DFT results

K₂ZrB₂O₆ (R-3m, rhombohedral) by HSE06 → theoretical Eg^dir 5.30 eV
TeO2 (Pmc21) by HSE06 → theoretical Eg^dir 4.32 eV; vs experimental value: TeO2 (alpha-TeO2 (paratellurite), P41212): smallest direct gap 3.79 eV (powder, diffuse reflectance spectroscopy)
TeBr₂ (Cmcm, orthorhombic) by HSE06 → theoretical Eg^dir 0.86 eV
CdMgO₂ (Pna2₁, orthorhombic) by HSE06 → theoretical Eg^dir 2.90 eV
YRbS₂ (R-3m, rhombohedral) by HSE06 → theoretical Eg^dir 4.02 eV
SnHg₂Br₆ (C2/m, monoclinic) by HSE06 → theoretical Eg^dir 2.24 eV, theoretical band gap including spin-orbit coupling 2.07 eV
Y₄O₅S (P-3m1, trigonal) by HSE06 → theoretical Eg^dir 4.56 eV
Ta₂SrCs₂O₇ (C2/c, monoclinic) by HSE06 → theoretical Eg^dir 5.67 eV
VAlO₄ (P-1, triclinic) by HSE06 → theoretical Eg^dir 4.76 eV
AuYO₂ (P6₃/mmc, hexagonal) by HSE06 → theoretical Eg^dir 3.65 eV, theoretical band gap including spin-orbit coupling 3.36 eV
GaInTeO₆ (P312, trigonal) by HSE06 → theoretical Eg^dir 3.50 eV
VBeLiO₄ (Cmcm, orthorhombic) by HSE06 → theoretical Eg^dir 4.59 eV
PtLa₂O₂ (I4/mmm, tetragonal) by HSE06 → theoretical Eg^dir 1.37 eV, ρ 8.30 g/cm3
CsI₂O₃ (P-1, triclinic) by r2SCAN+rVV10 → theoretical Eg^dir 2.34 eV
CdBr₂ (P6₃mc, hexagonal) by r2SCAN+rVV10 → theoretical Eg^dir 3.45 eV; vs experimental value: CdBr2 (R-3m): band gap 4.5 eV
Ba2CaBr6 (P-62m) by HSE06 → theoretical Eg^dir 4.47 eV